DFT results

We ran SevenNet-0 (machine-learned potential) on CoAg2 in Fm-3m (remark: without LO-TO splitting) and found that its highest Γ-point phonon frequency is 184 cm⁻¹.

We ran DFT-LDA on wurtzite LiCl (remark: without LO-TO splitting) and found that its highest Γ-point phonon frequency is 378 cm⁻¹. When LiCl (Fm-3m) is measured, the highest zone-centre phonon is 201 cm⁻¹ (film, far-infrared transmission).

We ran GGA-PBEsol on RuS2 in Pnnm (remark: without LO-TO splitting) and found that its highest Γ-point phonon frequency is 482 cm⁻¹.

When ordered Ga0.5Al0.5Sb in R3m (under biaxial strain of +0.5% in the (0001) plane) is calculated with GGA-PBE (remark: without LO-TO splitting), the highest Γ-point phonon frequency is 306 cm⁻¹.

When RuAl2 in I4/mmm is calculated with GGA-PBEsol (remark: without LO-TO splitting), the highest Γ-point phonon frequency is 452 cm⁻¹.

We ran DFT-LDA on CsBa2PI2 in P-6m2 (remark: without LO-TO splitting) and found that its highest Γ-point phonon frequency is 228 cm⁻¹.

When ordered Sc0.6Al0.2Ga0.2N in Imm2 (under biaxial strain of +2.25% in the (010) plane, other dimensions fixed) is calculated with GGA-PBE (remark: without LO-TO splitting), the highest Γ-point phonon frequency is 618 cm⁻¹.

We ran GGA-PBEsol on YScInN3 in P3m1 (remark: without LO-TO splitting) and found that its highest Γ-point phonon frequency is 587 cm⁻¹.

When ordered In0.6Ga0.4N in Cm is calculated with PET-OMat-S (machine-learned potential) (remark: without LO-TO splitting), the highest Γ-point phonon frequency is 609 cm⁻¹.

We ran PET-OMAD-S+D3(BJ) (machine-learned potential) on InSc2Al3N6 in Amm2 (remark: without LO-TO splitting) and found that its highest Γ-point phonon frequency is 693 cm⁻¹.

When RbYOSe in Pmm2 is calculated with MACE-MPA-0 (machine-learned potential) (remark: doubtful: it relaxed to a cell whose proportions differ from the given one's by over 8%; without LO-TO splitting), the highest Γ-point phonon frequency is 391 cm⁻¹.

When ordered Sn0.5Ge0.5O2 in I-4 (cell parameters taken from SnSiO4) is calculated with GGA-PBE (remark: without LO-TO splitting), the highest Γ-point phonon frequency is 811 cm⁻¹.

When Li3Sb in Fm-3m (cell parameters taken from Li3Bi) is calculated with PBE+D3 (remark: without LO-TO splitting), the highest Γ-point phonon frequency is 319 cm⁻¹.

When NaYAsBr in R3m is calculated with r²SCAN (remark: without LO-TO splitting), the highest Γ-point phonon frequency is 208 cm⁻¹.

We ran SevenNet-l3i5 (machine-learned potential) on RbB3C5 in Amm2 (remark: without LO-TO splitting) and found that its highest Γ-point phonon frequency is 1351 cm⁻¹.

We ran MACE-MPA-0 (machine-learned potential) on ordered MgSn0.5Si0.5P2 in C2 (remark: without LO-TO splitting) and found that its highest Γ-point phonon frequency is 419 cm⁻¹.

We ran Stillinger-Weber (force field) on HgZnSSe in R3m (at 1 GPa) (remark: without LO-TO splitting) and found that its highest Γ-point phonon frequency is 432 cm⁻¹.

When Ga4Al2P3Bi3 in P-4m2 is calculated with SevenNet-0 (machine-learned potential) (remark: doubtful: it relaxed to a cell whose proportions differ from the given one's by over 8%; without LO-TO splitting), the highest Γ-point phonon frequency is 384 cm⁻¹.

When rhombohedral KNbO3 in R3m is calculated with GGA-PBEsol (remark: without LO-TO splitting), the highest Γ-point phonon frequency is 566 cm⁻¹. As measured, it has a highest zone-centre phonon of 600 cm⁻¹ (A1(TO) frequency).

We ran RPBE on AlGaP2 in P3m1 (remark: without LO-TO splitting) and found that its highest Γ-point phonon frequency is 417 cm⁻¹.

When ScAlN2 in C2/m is calculated with GGA-PBEsol (remark: without LO-TO splitting), the highest Γ-point phonon frequency is 700 cm⁻¹.

We ran DFT-LDA on wurtzite InP in P6_3mc (remark: without LO-TO splitting) and found that its highest Γ-point phonon frequency is 336 cm⁻¹. Experiment gives InP (zincblende, F-43m) a highest zone-centre phonon of 308.2 cm⁻¹ (4.2 K, quoted from earlier work).

When ordered AlTe0.25Se0.25S0.5 in Fmm2 is calculated with MACE-MPA-0 (machine-learned potential) (remark: doubtful: it relaxed to a cell whose proportions differ from the given one's by over 8%; without LO-TO splitting), the highest Γ-point phonon frequency is 433 cm⁻¹.

We ran GGA-PBEsol on anti-Ruddlesden-Popper Sr4Sb2O in I4/mmm (applied [100]–[001] shear of +6.75%) (remark: without LO-TO splitting) and found that its highest Γ-point phonon frequency is 302 cm⁻¹.